Simulation summary

We ran DFT (LDA) on PdCo₂Si₃ in P4mm and found that its volume is 11.8 Å³ per atom.
We ran rev-vdW-DF2 on Ti₃VO₆ in R3 and found that its volume is 10.3 Å³ per atom.
When Al₂Ir in P4/mmm is calculated with WC, the volume is 17.0 Å³ per atom.
We ran DFT-PBEsol on Li₄NbCo₃O₈ in R-3m and found that its volume is 8.9 Å³ per atom.
When δ-VN is calculated with GFN1-xTB (tight binding), the volume is 8.3 Å³ per atom. Experimentally, it has a volume of 8.79 Å³/atom (diffraction).
We ran DFT (LDA) on InP in P6₃/mmc and found that its volume is 20.3 Å³ per atom. As measured, InP (F-43m) has a volume of 25.41 Å³/atom (diffraction).
When Au₂Ni₃Sn₂ in Cm (-2.4% uniaxial strain parallel to [010]) is calculated with DFT-PBE, the volume is 16.9 Å³ per atom.
We ran DFT-r2SCAN on Ta₂S₅ in C2/m and found that its volume is 30.0 Å³ per atom.
When ordered Sn₀.₂₅Ge₀.₃₇₅Si₀.₃₇₅ in Cm (+1.6% uniaxial strain parallel to [001]) is calculated with r2SCAN+rVV10, the volume is 24.6 Å³ per atom.
When 4H-Cu is calculated with CHGNet 0.3.0 (machine-learned potential), the volume is 11.8 Å³ per atom. Experiment gives Cu (Fm-3m) a volume of 11.81 Å³/atom (diffraction).
When Zr4CAs4 in I4/mmm (at 2 GPa) is calculated with DFT-PBEsol, the volume is 25.2 Å³ per atom.
We ran MACE-MPA-0 (machine-learned potential) on ordered Sn₀.₄Si₀.₁Ge₀.₅ in Imm2 and found that its volume is 27.4 Å³ per atom.
When rocksalt TaC in Fm-3m is calculated with SCAN, the volume is 11.0 Å³ per atom. As measured, TaC (Fm-3m) has a volume of 11.04 Å³/atom (diffraction).
We ran PET-OMat-S (machine-learned potential) on fcc In and found that its volume is 27.5 Å³ per atom. Measurements on In (I4/mmm) find a volume of 25.49 Å³/atom (diffraction).
We ran SevenNet-0 (machine-learned potential) on SnGe₂O₆ in C222 and found that its volume is 18.7 Å³ per atom.
We ran GFN1-xTB (tight binding) on SiGe in P3m1 (-0.75% uniaxial strain along [0001]) and found that its volume is 23.0 Å³ per atom.
We ran SevenNet-0 (machine-learned potential) on rutile GeO₂ (-1% (001) biaxial strain) and found that its volume is 9.6 Å³ per atom. In experiments on unstrained GeO2 (P42/mnm), the volume is 9.22 Å³/atom (diffraction).
We ran r2SCAN+rVV10 on HfPtSe₄ in C2/m (-2% (100) biaxial strain) and found that its volume is 23.3 Å³ per atom.
When chalcopyrite ZnGeAs₂ in I-42d is calculated with PET-OMAD-S (machine-learned potential), the volume is 22.4 Å³ per atom. Experiment gives it a volume of 22.40 Å³/atom (diffraction).
When Ca₂ZnBi₂ in Ibam is calculated with DFT-PBE, the volume is 30.5 Å³ per atom.
When SnSiO4 in Cmmm (+1% biaxial strain in the (010) plane) is calculated with MACE-MPA-0 (machine-learned potential), the volume is 10.4 Å³ per atom.
We ran DFT-PBE on ordered NbAs₀.₅P₀.₅ in Pc and found that its volume is 16.8 Å³ per atom.
When thortveitite-type Zn₂V₂O₇ (-3.6% uniaxial strain parallel to [100]) is calculated with DFT (LDA), the volume is 11.5 Å³ per atom. In experiments on unstrained Zn2V2O7 (C2/m), the volume is 12.71 Å³/atom (diffraction).
We ran WC on BaSe3 in P-421m (+2.25% biaxial strain in the (001) plane) and found that its volume is 27.9 Å³ per atom. Measurements on unstrained BaSe3 (P-421m) find a volume of 28.15 Å³/atom (diffraction).